Calculated properties

| crystal | space group | method | magnetic moment [Bohr magnetons per atom] | experiment |
|---|---|---|---|---|
| Ni2CoPd | P-6m2, no. 187 | PBE | 0.84 | - |
| GaFe3O6 | R3, no. 146 | PBE+U | 0.50 | - |
| Ba2CoWO6 | Fm-3m | LAK | 0.30 | saturation moment per atom = 0.21 μB (in a saturating field, 1.6 K, pulsed-field magnetization) |
| ZrTiCr4 | P-3m1 | PBE | 0.00 | - |